Task: estimate the DFT-LDA result for Au2Ti (I4/mmm).
Answer: cell volume per atom 16.1 Å³/atom
As measured, it has a volume of 16.74 Å³/atom (diffraction).

Q: What does HSE06 hybrid DFT give for RuLaBa2O6 (R-3) (remark: not the ground state)?
A: The cell volume per atom is 15.5 Å³/atom.
Measurements on RuLaBa2O6 (P-1) find a volume of 15.59 Å³/atom (diffraction).

Q: What does r2SCAN meta-GGA give for cubic GaAs (+2% biaxial strain in the (110) plane)?
A: The cell volume per atom is 23.5 Å³/atom.
When unstrained GaAs (F-43m) is measured, the volume is 22.59 Å³/atom (diffraction).

Task: estimate the r2SCAN meta-GGA result for VLiBeO4 (I-4) (+1.5% biaxial strain in the (100) plane).
Answer: cell volume per atom 11.2 Å³/atom

Q: What does PET-OMat-S (machine-learned potential) give for Ca2MgNSb (P4/mmm)?
A: The cell volume per atom is 21.0 Å³/atom.

Q: What does TM give for MnPd2Pb (Fm-3m) (+1.2% biaxial strain in the (001) plane)?
A: The cell volume per atom is 16.8 Å³/atom.

Q: What does HSEsol give for Sn5InNi2Sr2 (Amm2)?
A: The cell volume per atom is 23.6 Å³/atom.

Task: estimate the OFR2 result for NaIn3 (I4/mmm).
Answer: cell volume per atom 24.4 Å³/atom